{"compound": "VNbO4", "space_group": "I-4m2", "system": "biaxially strained by -0.5% in the (100) plane", "method": "PBEsol", "electronic density of states near the Fermi level (within about 0.2 eV) [states/eV per atom]": 0.583, "electron spin polarization in an energy window around E_F [%]": 89.83, "maximum spin magnetic moment on a single atom [μB]": 1.643, "E_strain [meV per atom]": 0.582, "direction-averaged in-plane stress σ_ip (positive for tension) [GPa]": -1.130}
{"compound": "LaHgGa", "space_group": "P-6m2", "method": "SevenNet-0 (machine-learned potential)", "second-order elastic constant C11 [GPa]": 74.37, "second-order elastic constant C12 [GPa]": 78.00, "second-order elastic constant C13 [GPa]": 42.63, "second-order elastic constant C33 [GPa]": 45.49, "second-order elastic constant C44 [GPa]": 14.89}
{"compound": "CdHgSeTe", "space_group": "P3m1", "method": "r2SCAN", "remark": "doubtful: it includes the strain energy of another functional's geometry", "ΔH_f [eV per atom]": -0.39}
{"compound": "KI", "space_group": "Fm-3m", "method": "r2SCAN", "melting temperature T_m [K]": 847.9, "measured": "melting point 682 °C (rock-salt)"}
{"compound": "1T-SnSe2", "space_group": "P-3m1", "system": "+3% uniaxial strain along [1-100]", "method": "PBE+D3(BJ)", "cell volume per atom [Å³ per atom]": 25.8, "measured": "unstrained SnSe2 (P-3m1): volume 25.64 Å³/atom (diffraction)"}
{"compound": "AuAg3", "space_group": "Cmmm", "system": "uniaxially strained by +3% along [001]", "method": "PET-OMat-S (machine-learned potential)", "cell volume per atom [Å³ per atom]": 17.9}
{"compound": "Nb2Se3Te", "space_group": "P3m1", "system": "ordering with P3m1 symmetry, 20% of pairs unlike", "method": "PBE", "electronic density of states near the Fermi level (within about 0.4 eV) [states/eV per atom]": 0.729}
{"compound": "ZrSnO4", "space_group": "C2", "system": "(001) plane strained biaxially by +1.5%, remaining dimensions unchanged", "method": "PBEsol", "remark": "doubtful", "direction-averaged hole mass m_h (harmonic mean) [m_e]": 3.304}
{"compound": "Cu2MnInF7", "space_group": "Imma", "method": "PBE+U", "lattice parameter along the a axis [Å]": 7.991, "unit cell dimension b [Å]": 11.04, "unit cell dimension c [Å]": 7.251}
{"compound": "GaPO4", "space_group": "I-4", "method": "PBE", "ΔH_f [eV per atom]": -2.13, "measured": "GaPO4 (trigonal, P3121): formation enthalpy -1413 kJ/mol, or -2.441 eV/atom"}
{"compound": "PtCu2O4", "space_group": "I4_1/a", "method": "PET-MAD-S 1.6 (machine-learned potential)", "Voigt–Reuss–Hill shear modulus [GPa]": 46.34, "aggregate Young's modulus Y (VRH) [GPa]": 124.2, "second-order elastic constant C11 [GPa]": 246.8, "second-order elastic constant C12 [GPa]": 99.90, "second-order elastic constant C13 [GPa]": 65.02, "second-order elastic constant C33 [GPa]": 217.7}
{"compound": "MnCoPI", "space_group": "P3m1", "method": "PBE", "ρ [g/cm³]": 5.841, "average nearest-neighbor distance ⟨d_NN⟩ [Å]": 2.396, "lattice parameter along the a axis [Å]": 3.616, "unit cell dimension c [Å]": 6.821, "mean bond length between the Co site and its 4 nearest neighbours [Å]": 2.247}